{"compound": "Au1 F2 Li1", "space_group": "R-3m", "method": "r2SCAN50", "calculated Eg^dir [eV]": 6.944}
{"compound": "Y2CuZn4Ga3", "space_group": "P-4m2", "method": "DFT-r2SCAN", "cell length a [Å]": 4.089, "length of lattice vector c [Å]": 10.50, "calculated density [g/cc]": 6.732, "⟨dNN⟩ [Å]": 2.579}
{"compound": "Be1 S3 Se1 Zn3", "space_group": "Cm", "method": "DFT-HSE06", "calculated Eg^dir [eV]": 3.589}
{"compound": "As2 Cs1 O7 V1", "space_group": "C2", "system": "+1.5% biaxial strain in the (010) plane", "method": "DFT-r2SCAN", "maximum spin magnetic moment on a single atom [μB]": 1.855, "ΔE vs. the undeformed cell [meV/atom]": 1.273, "mean biaxial stress (tension positive) [GPa]": 0.915}
{"compound": "Ca1 O8 Pd4", "space_group": "R-3m", "system": "-1.5% biaxial strain in the (0001) plane", "method": "DFT-r2SCAN", "ΔE vs. the undeformed cell [meV/atom]": 4.588, "mean biaxial stress (tension positive) [GPa]": -3.575}
{"compound": "Fe1 Hf3 Ir2", "space_group": "P4/mmm", "system": "+1.2% biaxial strain in the (001) plane", "method": "SOGGA", "V/N [Å^3/atom]": 16.4}
{"compound": "brannerite-type ZnV2O6", "space_group": "C2/m", "method": "DFT-HSE06", "average electron effective mass [m₀]": 1.57}
{"compound": "PbZn4S3Se2", "space_group": "Imm2", "method": "DFT-HSE06", "calculated Eg^dir [eV]": 2.277, "harmonic average of the effective mass of holes over crystal directions [m₀]": 0.945}
{"compound": "Ge4 Ir1 Ni7", "space_group": "P-3m1", "method": "TASK", "electronic density of states near the Fermi level (within about 0.4 eV) [states/eV per atom]": 0.509}
{"compound": "Ca5 Ir3 S12", "space_group": "P-62m", "system": "+1.6% uniaxial strain along [1-100]", "method": "DFT-PBEsol", "electronic density of states near the Fermi level (within about 0.4 eV) [states/eV per atom]": 0.606, "ΔE vs. the undeformed cell [meV/atom]": 0.571, "uniaxial stress (tension positive) [GPa]": 0.478}
{"compound": "Pu", "space_group": "Fddd", "system": "+1.2% biaxial strain in the (010) plane", "method": "DFT (LDA)", "electronic density of states near the Fermi level (within about 0.2 eV) [states/eV per atom]": 2.119, "Fermi velocity averaged over the Fermi surface [10⁵ m/s]": 2.449}
{"compound": "Ca1 O3 Sn1", "space_group": "P4/mbm", "method": "r2SCANh", "calculated Eg^dir [eV]": 4.024, "50th-percentile optical transition energy [eV]": 10.21}
{"compound": "Bi1 Ni2 O8 Sb1", "space_group": "Immm", "system": "on the lattice of Fe2BiSbO8", "method": "PBEsol+U", "electronic density of states near the Fermi level (within about 0.4 eV) [states/eV per atom]": 0.119, "maximum spin magnetic moment on a single atom [μB]": 2.122}
{"compound": "AgRa2ReO6", "space_group": "Fm-3m", "method": "DFT-PBEsol", "Voigt–Reuss–Hill shear modulus [GPa]": 27.86, "VRH Young's modulus [GPa]": 76.67, "elastic stiffness coefficient c11 [GPa]": 138.7, "elastic stiffness coefficient c12 [GPa]": 85.23, "elastic stiffness coefficient c44 [GPa]": 28.63}
{"compound": "ordered CuCNTe0.5Se0.5", "space_group": "P3m1", "method": "HLE16", "absorption edge at α = 10 μm⁻¹ [eV]": 3.506, "optical reflectivity at a wavelength of 589 nm [%]": 13.29, "589 nm refractive index": 2.148, "extinction coefficient k at 589 nm": 0.000, "193 nm refractive index": 1.780, "extinction coefficient k at 193 nm": 1.011}
{"compound": "Bi2 O4 Sr1", "space_group": "C2/m", "system": "at 3 GPa", "method": "HSE03", "calculated band gap Eg [eV]": 3.28}
{"compound": "Heusler NbCo2Al", "method": "HSEsol", "calculated band gap Eg [eV]": 0.00}
{"compound": "SnPt2S2Se4", "space_group": "P3m1", "system": "+1.2% uniaxial strain along [1-100]", "method": "r2SCAN+D3(BJ)", "mean transverse normal strain [%]": -0.497}
{"compound": "Al3 Rh2", "space_group": "P-3m1", "method": "WC", "electronic density of states near the Fermi level (within about 0.2 eV) [states/eV per atom]": 0.568}
{"compound": "Cs2 H5 In1", "space_group": "P4/mmm", "system": "+2% uniaxial strain along [110]", "method": "DFT-HSE06", "calculated Eg^dir [eV]": 2.915, "harmonic average of the effective mass of holes over crystal directions [m₀]": 0.802, "ΔE vs. the undeformed cell [meV/atom]": 0.339, "uniaxial stress (tension positive) [GPa]": 0.297}
{"compound": "Ca2 Co2 N1 Si1", "space_group": "Immm", "system": "-1.5% biaxial strain in the (010) plane, other dimensions held", "method": "PBEsol+DMFT", "maximum PM-phase persistent d-shell moment [μB]": 0.203, "highest instantaneous on-site magnetic moment of the d electrons [μB]": 1.396, "QP mass enhancement": 1.409}
{"compound": "Cu1 Er2 O4", "space_group": "I4/mmm", "method": "DFT-PBEsol", "formation enthalpy [eV atom⁻¹]": -2.63}
{"compound": "O2 Te1 Tm2", "space_group": "P-3m1", "method": "PET-OMat-S (machine-learned potential)", "remark": "doubtful: it relaxed to a cell whose proportions differ from the given one's by over 8%", "V/N [Å^3/atom]": 18.4}
{"compound": "LiH3O2", "space_group": "C2/m", "method": "r2SCAN+D3(BJ)", "V/N [Å^3/atom]": 7.1, "experiment": "volume = 7.59 Å³/atom (diffraction)"}
{"compound": "Hf1 Pd1 Rh1 Zn1", "space_group": "I-4m2", "method": "PET-OMat-S (machine-learned potential)", "lowest q = 0 optical phonon frequency ν_opt (minus sign if imaginary) [cm-1]": 122.5}
{"compound": "In2S3", "space_group": "Cc", "system": "-4.5% uniaxial strain along [010]", "method": "MACE-MPA-0 (machine-learned potential)", "ΔE vs. the undeformed cell [meV/atom]": 5.033, "uniaxial stress (tension positive) [GPa]": -1.187}
{"compound": "Cs2 F6 Na1 Yb1", "space_group": "Fm-3m", "method": "DFT-HSE06", "average electron effective mass [m₀]": 0.45}
{"compound": "SrAu2F12", "space_group": "P-4m2", "method": "HSE06+D3", "calculated Eg^dir [eV]": 4.005}
{"compound": "Al3Se2", "space_group": "R-3m", "method": "RPA@r2SCAN", "formation enthalpy [eV atom⁻¹]": -0.39}
{"compound": "B1 N1", "space_group": "P-6m2", "system": "+3% uniaxial strain along [1-100], other dimensions held", "method": "DD-r2SCANH", "calculated band gap Eg [eV]": 6.48, "experiment": "unstrained B1 N1 (P-6m2): optical gap = 6.04 eV (deep-UV cryogenic micro-photoluminescence of the exciton)"}
{"compound": "Cd5 Fe1 Y1", "space_group": "P4/mmm", "system": "on the lattice of YFeIn5", "method": "DFT-PBEsol", "bulk modulus B0 [GPa]": 62}
{"compound": "Ge2 Nb5 Ru1", "space_group": "P-4m2", "method": "r2SCAN+D3(BJ)-ATM", "V/N [Å^3/atom]": 16.2}